Crystal	Symmetry	Case	Theory	Remark	Result	expt.
defective SrTiO$_{3}$ in the perovskite structure with 1 O vacancy and 1 Ti-site Zn per 4 f.u.	-	lowest-energy configuration found, zero stress, space group Cm, pseudocubic axes with a ≤ b ≤ c	r²SCAN+rVV10	not checked against measurements; its symmetry isn't settled	lattice constant a 3.901 Å; lattice constant b 3.919 Å; lattice constant c 3.937 Å; volume per formula unit 60.18 Å³; mean bond angle at the anions that join octahedra 169.5 degrees; largest deviation of a cell angle from 90° 0.3 degrees	-
zinc blende AlN with Lu on 33.3% of the cation sites	-	stress-free, one quasi-random Al32Lu16N48 cell	PBEsol	not checked against measurements	lattice constant a 4.608 Å	-
polar orthorhombic (Pca21) ZrO2 with La on 6.25% of the cation sites and H on 3.12% of the anion sites	-	stress-free, one quasi-random Zr30La2O62H2 cell	PBEsol	not checked against measurements	lattice constant a 5.279 Å; lattice constant b 5.080 Å; lattice constant c 5.108 Å	-
wurtzite AlN with Mg on 25% of the cation sites and Sn on 25% of the cation sites	-	stress-free, one quasi-random Al24Mg12Sn12N48 cell	PBEsol	not checked against measurements	lattice constant a 3.270 Å; lattice constant c 5.223 Å	-
anatase polymorph of TiO$_{2}$ with 1 O-site vacancy and substitution of 1 Ti by Zn per 16 formula units	-	minimum-energy configuration among those sampled, fully optimized, Pm symmetry, axes as in undistorted anatase, ordered a ≤ b	r²SCAN+rVV10	not checked against measurements	lattice constant a 3.751 Å; lattice constant b 3.801 Å; lattice constant c 9.710 Å; volume per formula unit 34.61 Å³; largest deviation of a cell angle from 90° 0.3 degrees	-
random bcc W0.75V0.25 alloy	-	-	r2SCAN	-	lattice constant a 3.124 Å; mean V-V bond length 2.688 Å; mean V-W bond length 2.693 Å; mean W-W bond length 2.716 Å	-
gallium-doped AlN, hexagonal BN-like polymorph with planarity enforced, 8.33% cation-site doping	-	fully relaxed, single Al$_{44}$Ga$_{4}$N$_{48}$ SQS	r²SCAN+rVV10	-	lattice constant a 3.291 Å; lattice constant c 4.176 Å	-
Sc$_{2}$Ni$_{2}$In	P4/mbm, no. 127	-	r2SCAN	-	lattice constant a 7.145 Å; lattice constant c 3.309 Å	a = 7.168, c = 3.332 Å (X-ray powder diffraction)
wurtzite-structure GaN containing 25 at.% magnesium and 25 at.% hafnium relative to total cations	-	fully relaxed, single Ga$_{24}$Mg$_{12}$Hf$_{12}$N$_{48}$ SQS	PBEsol	not checked against measurements	lattice constant a 3.341 Å; lattice constant c 5.196 Å	-
rocksalt-structured AlN with 25% of its cation sites taken by Zn and 8.33% by W	-	fully relaxed, single Al$_{32}$Zn$_{12}$W$_{4}$N$_{48}$ SQS	PBEsol	not checked against measurements	lattice constant a 4.152 Å	-
breithauptite (nickel antimonide)	P6$_{3}$/mmc, no. 194	-	RPBE	-	lattice constant a 4.0095 Å; lattice constant c 5.2047 Å	a = 3.933, c = 5.135 Å (NiAs type, 298 K)
B3-type AlN with cation-site occupancies of 8.33% Zn and 4.17% Ta	-	fully relaxed, single Al$_{42}$Zn$_{4}$Ta$_{2}$N$_{48}$ SQS	LDA	not checked against measurements	lattice constant a 4.378 Å	-
TiO$_{2}$ (rutile)	-	(101) layer strained to match IrO$_{2}$ in plane, space group P21/c, indexed on the ideal rutile cell	r²SCAN+rVV10	not checked against measurements	lattice constant a 4.630 Å; lattice constant b 4.474 Å; lattice constant c 2.959 Å; volume per formula unit 30.65 Å³; largest deviation of a cell angle from 90° 0.4 degrees	-
tungsten disilicide	I4/mmm, no. 139	C11b-type structure	PBEsol	-	lattice constant a 3.203 Å; lattice constant c 7.816 Å	a = 3.211, c = 7.868 Å (C11)
anatase TiO$_{2}$ co-doped with 2 Al and 2 Sb on Ti sites per 8 formula units	-	lowest-energy configuration in the search, zero-stress geometry, symmetry C2/m, a ≤ b along the parent anatase axes	LDA	not checked against measurements	lattice constant a 3.720 Å; lattice constant b 3.766 Å; lattice constant c 9.583 Å; volume per formula unit 33.57 Å³; largest deviation of a cell angle from 90° 0.2 degrees	-
cubic ReO3	Pm-3m	-	PBEsol	-	lattice constant a 3.746 Å	a = 3.734 Å (simple cubic)
SrSnO$_{3}$ (perovskite)	-	biaxially strained (001) film, ε = +2%, Pnma structure, pseudocubic axes a$_{pc}$ ≤ b$_{pc}$	PBEsol	not checked against measurements	lattice constant a 4.125 Å; lattice constant b 4.125 Å; lattice constant c 3.984 Å; volume per formula unit 67.79 Å³; mean bond angle at the anions that join octahedra 155.9 degrees	-
polar orthorhombic (Pca21) HfO2 with La on 6.25% of the cation sites and F on 3.12% of the anion sites	-	stress-free, one quasi-random Hf30La2O62F2 cell	HSE06	not checked against measurements	lattice constant a 5.288 Å; lattice constant b 5.078 Å; lattice constant c 5.109 Å	-
layered hexagonal (held flat) GaN with Ca on 16.7% of the cation sites and Zr on 16.7% of the cation sites	-	stress-free, one quasi-random Ga32Ca8Zr8N48 cell	LDA	not checked against measurements	lattice constant a 3.474 Å; lattice constant c 4.622 Å	-
rutile TiO2 with 2 Ga for Ti and 1 O vacancy in 8 formula units	-	lowest arrangement found, (101) film clamped to the lattice of MoO2, space group P1, the ideal rutile cell's axes	PBEsol	not checked against measurements; for one orientation of the dopants	lattice constant a 4.624 Å; lattice constant b 4.848 Å; lattice constant c 2.935 Å; volume per formula unit 32.83 Å³; largest deviation of a cell angle from 90° 2.4 degrees	-
perovskite (SrTiO$_{3}$)_4 containing 1 Sr-site La and 1 Ti-site Al	-	minimum-energy configuration among those tried, (110) film, biaxial strain ε$_{∥}$ = 0%, SG P1, a$_{pc}$ ≤ b$_{pc}$	PBEsol	not checked against measurements; for one orientation of the dopants	lattice constant a 3.853 Å; lattice constant b 3.861 Å; lattice constant c 3.860 Å; volume per formula unit 57.42 Å³; mean bond angle at the anions that join octahedra 169.3 degrees; largest deviation of a cell angle from 90° 0.1 degrees	-
random zinc-blende In0.25Ga0.75P alloy	-	-	r2SCAN	-	lattice constant a 5.565 Å; mean Ga-P bond length 2.375 Å; mean In-P bond length 2.524 Å	-
beta-dimolybdenum nitride	-	-	r2SCAN	the lattice has imaginary phonons at 295 K in one or more functionals	lattice constant a 4.2546 Å; lattice constant c 7.9265 Å	a = 4.21, c = 8.06 Å (tetragonal)
Ru2NbAl	Fm-3m	-	RPBE	it has a gap in HSE06, so may be no metal	lattice constant a 6.2164 Å	a = 6.135 Å (diffraction)